Within GW (G0W0@LDA), MoWS₄ [No. 187] is found to have a calculated band gap of 1.2 eV. In the lab, MoWS4 (alloy, P63/mmc) shows a band gap of 1.4 eV (photoluminescence at ambient conditions).

Within TPSS, ferroelectric lithium tantalate [No. 161] is found to have a calculated band gap of 3.9 eV. When LiTaO3 (R3c) is measured, the band gap is 4.53 eV (powder, diffuse reflectance).

Within HSE, InAlS3 [R3c] is found to have a calculated band gap of 2.4 eV.

Within GGA-PBEsol, the (100) Ag₃CsS₂ surface [No. 12] (d_slab = 14.6 Å) is found to have a calculated band gap of 0.5 eV.